When Co<sub>2</sub>Ni<sub>4</sub>PdPt (Pmmm, No. 47) (+0.5% uniaxial strain along [100]) is calculated with GGA-PBEsol, the volume is 11.6 Å³ per atom.
When AuAlO2 (R3m) is calculated with vdW-DF2, the volume is 14.5 Å³ per atom.
When C<sub>30</sub>H<sub>16</sub>N<sub>9</sub> (P-1, No. 2) (at 2 GPa) is calculated with r2SCAN+D3(BJ), the volume is 9.8 Å³ per atom. Experiment gives C30H16N9 (P-1) at ambient pressure a volume of 11.43 Å³/atom (100 K, diffraction).
When C<sub>14</sub>H<sub>10</sub>Al<sub>2</sub>Cl<sub>4</sub>O<sub>4</sub> (P-1, No. 2) is calculated with rVV10, the volume is 13.0 Å³ per atom. Measurements on it find a volume of 13.42 Å³/atom (100 K, diffraction).
When CuPt-ordered GaP<sub>0.5</sub>As<sub>0.5</sub> (R3m, No. 160) (at 1.5 GPa) is calculated with r²SCAN, the volume is 21.1 Å³ per atom.
We ran HSE06 on Mn<sub>3</sub>Nb<sub>2</sub>Rh (P6<sub>3</sub>/mmc, No. 194) and found that its volume is 13.4 Å³ per atom.
When C<sub>2</sub>I<sub>4</sub>O<sub>2</sub>Pt<sub>2</sub> (C2/c, No. 15) (at 4 GPa) is calculated with optB88-vdW, the volume is 23.9 Å³ per atom.
We ran PET-OMat-S (machine-learned potential) on GaS (I4/mmm) and found that its volume is 18.4 Å³ per atom. As measured, GaS (P63/mmc) has a volume of 21.57 Å³/atom (diffraction).
We ran HSE06 on TaVW<sub>6</sub> (Cmmm, No. 65) and found that its volume is 15.7 Å³ per atom.
When Cl<sub>3</sub>KMn (Pm-3m, No. 221) is calculated with HISS, the volume is 25.5 Å³ per atom.
We ran GGA-PBEsol on α-NbO<sub>2</sub> and found that its volume is 11.6 Å³ per atom. When it is measured, the volume is 11.59 Å³/atom (diffraction).
We ran GGA-PBEsol on Ca<sub>2</sub>InLaSi (I4mm, No. 107) and found that its volume is 28.4 Å³ per atom.
When Mo3Al2 (P4/mbm) is calculated with GGA-PBEsol, the volume is 15.0 Å³ per atom.
When AgCO<sub>3</sub> (R-3c, No. 167) is calculated with GGA-PBEsol, the volume is 11.2 Å³ per atom.
We ran SevenNet-0 (machine-learned potential) on B2 W<sub>0.5</sub>Mo<sub>0.5</sub> (+1% biaxial strain in the (001) plane) and found that its volume is 16.2 Å³ per atom.
When CoMn (Pnma, No. 62) is calculated with MACE-MPA-0 (machine-learned potential), the volume is 10.6 Å³ per atom.
We ran GGA-PBEsol on Cd6S5Se (R3m) (at 2 GPa) and found that its volume is 24.6 Å³ per atom.
We ran PET-MAD-S 1.6+D3(BJ) (machine-learned potential) on KN<sub>2</sub>P (Fd-3m, No. 227) and found that its volume is 12.6 Å³ per atom.
When O<sub>2</sub>Sr<sub>2</sub>Te<sub>2</sub>Zr (I4/mmm, No. 139) is calculated with HSE06, the volume is 23.2 Å³ per atom.
We ran GGA-PBEsol on ordered Zn<sub>0.2</sub>Cd<sub>0.2</sub>Hg<sub>0.6</sub>S<sub>0.4</sub>Te<sub>0.6</sub> (Pm, No. 6) (-0.5% biaxial strain in the (001) plane) and found that its volume is 29.1 Å³ per atom.
We ran PET-OMat-S (machine-learned potential) on NiPdSiSr (P-6m2, No. 187) and found that its volume is 20.0 Å³ per atom.
When ordered Mg<sub>0.5</sub>Cd<sub>0.5</sub>Te<sub>0.25</sub>Se<sub>0.75</sub> (Cm, No. 8) is calculated with GGA-PBEsol, the volume is 28.6 Å³ per atom.
We ran r²SCAN on InIrRh<sub>6</sub> (P4/mmm, No. 123) (+3% uniaxial strain along [001]) and found that its volume is 14.7 Å³ per atom.
We ran GGA-PBEsol on GaSb (Pa-3, No. 205) (-0.8% biaxial strain in the (111) plane) and found that its volume is 25.7 Å³ per atom.
When CdFO<sub>2</sub>Sb (P2<sub>1</sub>/m, No. 11) is calculated with r2SCAN+D3(BJ), the volume is 15.3 Å³ per atom.
We ran GGA-PBEsol on HfLu<sub>2</sub>N<sub>2</sub>S<sub>2</sub> (I4/mmm, No. 139) and found that its volume is 16.3 Å³ per atom.
We ran GGA-PBEsol on Cd3Dy (I4/mmm) and found that its volume is 22.1 Å³ per atom.
We ran GGA-PBEsol on In<sub>5</sub>RhSc (P4/mmm, No. 123) and found that its volume is 21.3 Å³ per atom.
We ran GGA-PBEsol on AlGa<sub>2</sub>In<sub>3</sub>P<sub>3</sub>Sb<sub>3</sub> (P31m, No. 157) and found that its volume is 27.0 Å³ per atom.
When Mo2Co3Al (Cmmm) is calculated with r²SCAN, the volume is 12.3 Å³ per atom.
We ran r²SCAN on Mn5Co6Ge (Immm) (-2% uniaxial strain along [001]) and found that its volume is 11.4 Å³ per atom.
When S<sub>2</sub>Se<sub>2</sub>Te<sub>2</sub>Zr<sub>3</sub> (P3m1, No. 156) (P3m1 order with 18% unlike pairs) is calculated with rev-vdW-DF2, the volume is 26.5 Å³ per atom.